First-principles data

rock-salt ZrN (space group Fm-3m) by DFT-PBEsol => DOS near EF (about ±0.4 eV) 0.321 states/eV per atom, direction-averaged Drude plasma frequency 8.935 eV, ⟨ρλ⟩ (orientational average) 6.558 10⁻¹⁶ Ω m²; vs observed: ZrN (Fm-3m): plasma energy = 7.35 eV (film, 295 K, Drude-Lorentz fit to published optical spectra)